* SnSiO4 in I41md: DFT (PBEsol) calculated density 5.811 g/cc, mean distance to the closest neighbouring atom 1.813 Å, a-axis length 6.382 Å, unit cell dimension c 5.916 Å, mean Sn-site bond distance (CN = 6) 2.034 Å
* NaAgCuF4 in Pc, monoclinic, +2.25% [010]/[001] shear strain: DFT-LDA (remark: doubtful) calculated band-gap energy 0.47 eV
* w-boron nitride, +3% [0001] uniaxial strain: PBE+D3(BJ) static dielectric constant κ 7.0 [measured: unstrained BN (hexagonal, P63/mmc): static permittivity 4 (ceramic, at 1 MHz, hot-pressed)]
* HgSiNSb in P3m1: MACE-MPA-0 (machine-learned potential) Voigt–Reuss–Hill shear modulus 11.52 GPa, Young's modulus E in the Hill approximation 32.59 GPa, elastic stiffness coefficient c11 85.52 GPa, elastic stiffness coefficient c12 47.17 GPa, elastic stiffness coefficient c13 45.20 GPa, elastic stiffness coefficient c33 138.4 GPa
* KLiGe2 in Imm2, orthorhombic: PET-MAD-S 1.6 (machine-learned potential) (remark: doubtful: it relaxed to a cell whose proportions differ from the given one's by over 8%) lowest optical-branch frequency at the BZ center (negative for an imaginary mode) 50.77 1/cm
* alpha-cobalt in P63/mmc, hexagonal, -1.6% (0001) biaxial strain: DFT (PBEsol) magnetic moment 1.58 μ_B/atom [measured: unstrained Co (P63/mmc): saturation moment per atom 1.751 μB]
* HfTa4W2C7 in R3m: DFT (PBEsol) average DOS within approximately ±0.4 eV of the Fermi level 0.332 states/eV per atom
* CaIrO3-type gallium(III) oxide in Cmcm, orthorhombic: r2SCAN meta-GGA (remark: doubtful: it includes the strain energy of another functional's geometry) formation energy -1.83 eV per atom [measured: Ga2O3 (C2/m): formation enthalpy -1083.5 kJ/mol (298 K)]
* sodium hydride (NaH) in Fm-3m, cubic, +0.5% (001) biaxial strain: SCAN calculated band-gap energy 4.35 eV
* selenium (Se) in C2/m, monoclinic: DFT (PBE) ⟨vF⟩ 5.889 10⁵ m/s
* BaSr2Ti2SnO9 in P3m1, trigonal, +1% (11-20) biaxial strain: rSCAN hole effective mass mh* harmonically averaged over directions 1.238 mₑ
* Cu3Fe3SSe5 in P3m1, trigonal, +3% (0001) biaxial strain: rev-vdW-DF2 a-axis length 3.941 Å, unit cell dimension c 17.69 Å, calculated density 5.481 g/cc, mean distance to the closest neighbouring atom 2.358 Å, shortest Se–X distance (X in the first shell) 2.366 Å, maximum first-shell Se–neighbour separation r_max 2.544 Å
* Li16TaNbP8O in R3, rhombohedral: HSE06@PBE (remark: doubtful: the k-points may have missed a band edge, or a crossing of bands) calculated band-gap energy 2.49 eV
* CuAlC2O6 in R-3, rhombohedral, +0.75% (0001) biaxial strain: MACE-MPA-0 (machine-learned potential) strain energy per atom 0.875 meV atom⁻¹, direction-averaged in-plane stress σip (positive for tension) 1.901 GPa
* Li2MnF4 in Cmmm, orthorhombic: DFT (PBEsol) (remark: doubtful) hole effective mass mh* harmonically averaged over directions 5.234 mₑ
* CuSbF4 in Cmmm: SevenNet-l3i5 (machine-learned potential) mean atomic volume 15.5 Å^3/atom
* Pb4SSe3 in I4/mmm, tetragonal, +2.25% [001] uniaxial strain: GFN1-xTB (tight binding) strain energy per atom 10.84 meV atom⁻¹, σ_uniaxial (tensile > 0) 5.828 GPa
* WO3 in Pm-3m, +0.8% uniaxial strain along [001]: SevenNet-l3i5 (machine-learned potential) strain energy per atom 1.635 meV atom⁻¹, σ_uniaxial (tensile > 0) 4.487 GPa
* Hf2Cr3Ir in P63/mmc, hexagonal: DFT (PBE) calculated E_CBM − E_VBM over the mesh k-points only (may exceed the true Eg, taken as 0 if below 0.1 eV) 0.00 eV
* TiIrO4 in Cmmm, orthorhombic: WC average DOS within approximately ±0.2 eV of the Fermi level 0.367 states/eV per atom
* NiAs-type PtSn in P63/mmc, -2% uniaxial strain along [11-20]: DFT (PBEsol) mean atomic volume 20.2 Å^3/atom [measured: unstrained PtSn (P63/mmc): volume 19.91 Å³/atom (diffraction)]
* TaMo in Cmmm, orthorhombic: DFT-LDA average DOS within approximately ±0.2 eV of the Fermi level 0.642 states/eV per atom, ⟨vF⟩ 7.225 10⁵ m/s
* bismuth selenochloride (BiSeCl) in Pnma, orthorhombic, +3.38% [010]/[001] shear strain: PBE+D3(BJ) mean distance to the closest neighbouring atom 2.831 Å, shortest Cl–X distance (X in the first shell) 2.925 Å, maximum first-shell Cl–neighbour separation r_max 2.962 Å
* PdPtGe in Amm2: DFT (PBEsol) maximum first-shell Pd–neighbour separation r_max 2.902 Å
* K2Ni3Si5O14 in P-1, triclinic: PBE+U mean atomic volume 12.1 Å^3/atom
* HfGeO4 in P-4m2: r2SCAN meta-GGA calculated band-gap energy 1.75 eV
* lithium gallium sulfide (LiGaS2) in R3m, rhombohedral: MACE-MPA-0 (machine-learned potential) lowest optical-branch frequency at the BZ center (negative for an imaginary mode) 72.38 1/cm
* W3Mo3Co7 in R3m, rhombohedral, +1% [0001] uniaxial strain: DFT (PBE) magnetic moment 0.13 μ_B/atom
* Cd3Se2Te in Cmc21, orthorhombic, -1% (010) biaxial strain: SevenNet-l3i5+D3(BJ) (machine-learned potential) mean atomic volume 30.3 Å^3/atom
* W2MoS3Se3, isolated sheet, under an in-plane biaxial strain of +1%: GFN1-xTB (tight binding) (remark: doubtful) hole effective mass mh* harmonically averaged over directions 1.526 mₑ
* TaSiC2 in R3m, rhombohedral: DFT (PBE) mean atomic volume 12.4 Å^3/atom
* B2 MgAu in Pm-3m, cubic: DFT (PBE) mean atomic volume 18.0 Å^3/atom [measured: volume 17.31 Å³/atom (diffraction)]